Calculated properties

ordered Mg0.25Zn0.75Ag in Pmm2, no. 25 by r²SCAN -> real part of the dielectric function at 633 nm -14, dielectric loss factor ε″ at 633 nm wavelength 13
CuSn2Sb3 in Cc, no. 9 by HSE -> theoretical energy gap 0.0 eV
ordered Ba0.2Sr0.8 in C2/m, no. 12 by r²SCAN -> closest Sr–Sr contact distance 4.15 Å, shortest Ba–Sr distance 4.24 Å
Sr2RhTiO6 in Fm-3m, no. 225 by r²SCAN -> real part of the dielectric function at 633 nm 6.3, dielectric loss factor ε″ at 633 nm wavelength 0.56
MgTiNiZn in F-43m, no. 216 by r²SCAN -> mean atomic volume 14 Å³ per atom
BaIr2Si2 in P21/c, no. 14 by r²SCAN -> modulus of elasticity in shear 49.4 GPa, elastic modulus (E) 131 GPa, transverse contraction ratio 0.33, theoretical density 9.33 g cm⁻³, incompressibility K 129 GPa, Ranganathan–Ostoja-Starzewski anisotropy index 0.77
Cr5Fe in Cmmm, no. 65 by r²SCAN -> chromium 3d occupation number per atom 5.1, chromium 3d band centre (filled states only, Fermi level at zero) -2.52 eV, iron 3d occupation number per atom 6.8, iron 3d band centre (filled states only, Fermi level at zero) -2.39 eV
Rh7Bi4S4 in C2/m, no. 12 by r²SCAN (remark: metallic, and in good metals electrons carry most of the heat) -> bulk-to-shear modulus ratio 3.79, P-wave velocity VP 4.14 km/s, S-wave velocity VS 1.83 km/s, average acoustic velocity 2.06 km/s, Debye temperature TD 229 K, minimum lattice thermal conductivity 0.60 W m-1 K-1; vs experiment: Debye temperature = 196 K (monoclinic, single crystal, calorimetric, low-temperature specific heat)